When PbSe (Fm-3m) is measured, the volume is 28.45 Å³/atom (120 K, diffraction). We ran r2SCAN+rVV10 on B1 lead selenide and found that its volume per atom is 28.8 Å3/atom. When MoSbBr (space group P-6m2) (under 1 GPa) is calculated with PBE+D3(BJ), the volume per atom is 21.2 Å3/atom. We ran rVV10 on ordered PbS0.5Te0.25Se0.25 (space group Pm) and found that its volume per atom is 30.7 Å3/atom. When ordered GaTe0.25Se0.5S0.25 (space group P3m1) is calculated with PBE+D3(BJ), the volume per atom is 24.9 Å3/atom. When BaMnSb2 (I4/mmm) at ambient pressure is measured, the volume is 31.22 Å³/atom (diffraction). We ran GGA-PBEsol on BaMnSb2 (space group I4/mmm) (at 2 GPa) and found that its volume per atom is 27.7 Å3/atom. Experiment gives Ca2Ge (P63mc) a volume of 31.39 Å³/atom (diffraction). When antifluorite dicalcium germanide is calculated with r²SCAN, the volume per atom is 30.9 Å3/atom. We ran revPBE+D3(BJ) on AgAlOSe (space group Pmm2) (at 0.5 GPa) and found that its volume per atom is 22.8 Å3/atom. When Mg2SnSiAs4 (space group I-4) (-3% biaxial strain in the (110) plane) is calculated with PET-OMAD-S (machine-learned potential), the volume per atom is 24.6 Å3/atom. We ran GGA-PBE on Fe7Ge4 (space group P-6m2) (+0.5% (11-20) biaxial strain) and found that its volume per atom is 13.0 Å3/atom. When SbNb2BiO10 (space group Pm) is calculated with GGA-PBE, the volume per atom is 14.4 Å3/atom. We ran r²SCAN on MoSiC2 (space group P3m1) and found that its volume per atom is 11.6 Å3/atom. We ran CHGNet 0.3.0 (machine-learned potential) on Ag5CuGaSn (space group Pmm2) and found that its volume per atom is 17.8 Å3/atom. When AlIn5As6 (space group Cm) (+1% uniaxial strain parallel to [010]) is calculated with PBE+D3(BJ), the volume per atom is 27.8 Å3/atom. When Cs2SeBr6 (space group Fm-3m) (+2.4% uniaxial strain along [111]) is calculated with GGA-PBE, the volume per atom is 38.8 Å3/atom. We ran PET-OMat-S (machine-learned potential) on RuIr (space group P-6m2) (-1% (0001) biaxial strain) and found that its volume per atom is 13.9 Å3/atom. We ran LAK on B2 MgSc (space group Pm-3m) and found that its volume per atom is 23.6 Å3/atom. We ran SevenNet-l3i5 (machine-learned potential) on In2GaAlSb4 (space group Pmm2) and found that its volume per atom is 33.2 Å3/atom. When WTiO4 (space group Cmmm) (at 6 GPa) is calculated with optB88-vdW, the volume per atom is 10.7 Å3/atom. We ran GGA-PBE on Ta7Co6C8 (space group P6/m) and found that its volume per atom is 11.2 Å3/atom. Experiment gives unstrained AlYO3 (P63/mmc) a volume of 12.34 Å³/atom (diffraction). We ran PET-OMat-S (machine-learned potential) on AlYO3 (space group P3m1) (+1% biaxial strain in the (0001) plane) and found that its volume per atom is 12.7 Å3/atom. We ran PBE+D3(BJ) on Al8Se7S (space group Cm) and found that its volume per atom is 24.1 Å3/atom. We ran MACE-MPA-0 (machine-learned potential) on Fe2Pt3Ni3 (space group Cmmm) (-1.5% uniaxial strain parallel to [010]) and found that its volume per atom is 13.2 Å3/atom. When PbMoO3 (space group Pm-3m) (at 20 GPa) is calculated with LAK, the volume per atom is 12.2 Å3/atom. In experiments on NiBiAsO5 (P-1), the volume is 12.98 Å³/atom (diffraction). When NiBiAsO5 (space group P-1) is calculated with PBE+U, the volume per atom is 13.7 Å3/atom. When Li2AgAl (F-43m) is measured, the volume is 16.00 Å³/atom (diffraction). We ran GGA-PBE on Li2AgAl (space group F-43m) and found that its volume per atom is 15.7 Å3/atom. We ran PBE+D3(BJ) on Ga3TeSe2 (space group Cm) (-1.2% (001) biaxial strain) and found that its volume per atom is 25.8 Å3/atom. We ran GGA-PBE on Na3CuI4 (space group R-3m) and found that its volume per atom is 31.5 Å3/atom. We ran GGA-PBEsol on Nb2O4Se (space group C2/m) (under 6 GPa) and found that its volume per atom is 20.2 Å3/atom. When MoPAs (space group Cm) (+1.6% uniaxial strain parallel to [100]) is calculated with r²SCAN, the volume per atom is 16.0 Å3/atom. We ran GFN1-xTB (tight binding) on Ga6P5As (space group C222) and found that its volume per atom is 22.7 Å3/atom. Experimentally, unstrained CsFeS2 (Immm) has a volume of 28.79 Å³/atom (diffraction). When CsFeS2 (space group Immm) (+1.5% uniaxial strain along [010]) is calculated with GGA-PBE (remark: doubtful: it relaxed to a cell whose proportions differ from the given one's by over 8%), the volume per atom is 30.1 Å3/atom. Experimentally, unstrained NbPO5 (Pnma) has a volume of 14.25 Å³/atom (diffraction). When orthorhombic niobium oxyphosphate (-2% uniaxial strain parallel to [100]) is calculated with PET-OMat-S+D3(BJ) (machine-learned potential), the volume per atom is 14.9 Å3/atom.